Ba2V3O9 (space group #4), -1% (001) biaxial strain | r2SCAN | cell volume per atom 14.7 Å^3/atom [observed: unstrained Ba2V3O9 (P21): volume = 14.70 Å³/atom (diffraction)]
Zn4Te3Se (space group P-43m) | PBEsol | cell volume per atom 26.5 Å^3/atom
MgZn2O3 (space group #9) | PBEsol | cell volume per atom 11.8 Å^3/atom
Hf2SnS2Se4 (space group #156) | HSE06+D3(BJ) | cell volume per atom 22.9 Å^3/atom
FeNi5 (space group #65) | EAM (force field) | cell volume per atom 11.0 Å^3/atom
Pb2HgSSe2 (space group P3m1) | N12 | cell volume per atom 34.3 Å^3/atom
RhAl3 (space group #63) | PET-OMat-S (machine-learned potential) | cell volume per atom 15.3 Å^3/atom
Ag2RhCu (space group #99) | WC | cell volume per atom 14.7 Å^3/atom
Sr2MgBi2 (space group #36) | r2SCAN0 | cell volume per atom 35.6 Å^3/atom
ScZn3GaSe6 (space group #160) | r2SCAN | cell volume per atom 23.7 Å^3/atom
Ir2NiPt2 (space group #166) | r2SCAN | cell volume per atom 14.1 Å^3/atom
ordered Mo0.75W0.25N (space group #187) | PBEsol | cell volume per atom 9.9 Å^3/atom